| crystal | symmetry | system | method | atomic volume [A^3/atom] | lab value |
|---|---|---|---|---|---|
| Mg1 O6 Sc2 Si1 | R3̄ | - | r2SCAN+rVV10 | 9.7 | - |
| Li2SiO3 | Cmc21 | +2.4% uniaxial strain along [010] | rigid-ion Morse (force field) | 10.1 | unstrained Li2SiO3 (Cmc21): volume 9.84 Å³/atom (diffraction) |
| Mg1 Pd2 Pt5 | I4/mmm | - | HSE | 15.0 | - |
| Al5 As6 In2 Sb1 | R3m | - | GGA-PBEsol | 25.2 | - |
| hexagonal NbB₂ | - | (101̄0) plane strained biaxially by +3.6% | DFT-LDA | 9.5 | - |
| Ag1 Al2 Ba1 | R3̄m | - | r2SCAN+SOC | 27.0 | - |
| Cr1 Ir7 | Fm3̄m | - | PET-OMat-S (machine-learned potential) | 14.2 | - |
| beta-InSe | - | pressure: 0.5 GPa | HSE06+D3 | 29.5 | - |
| ordered Cd₀.₂₅Hg₀.₇₅S | Pmm2 | - | r²SCAN | 26.0 | - |
| K2 N6 Ta1 Zr1 | I4/mmm | - | r2SCAN+SOC | 15.0 | - |
| C10H8Cl2CuI2N2 | P-1 | - | r2SCAN+D3(BJ) | 13.4 | volume 13.66 Å³/atom (120 K, diffraction) |
| In1 Sb1 | - | (110) plane strained biaxially by -0.8% | GGA-PBEsol | 33.9 | unstrained In1 Sb1 (F-43m): volume 33.85 Å³/atom (diffraction) |
| T′-type La₃Ni₂O₆ | - | (001) plane strained biaxially by -1.2% | SevenNet-0 (machine-learned potential) | 13.9 | unstrained La3Ni2O6 (I4/mmm): volume 13.83 Å³/atom (298 K, diffraction) |
| Cr1 N3 Nb1 Zr1 | I4mm | - | SevenNet-0 (machine-learned potential) | 10.7 | - |
| Cu1 Hf1 Si1 | Pnma | - | SevenNet-0 (machine-learned potential) | 15.2 | - |
| O8 P1 Sb1 Sr1 Zr1 | Cm | - | GGA-PBEsol | 15.0 | - |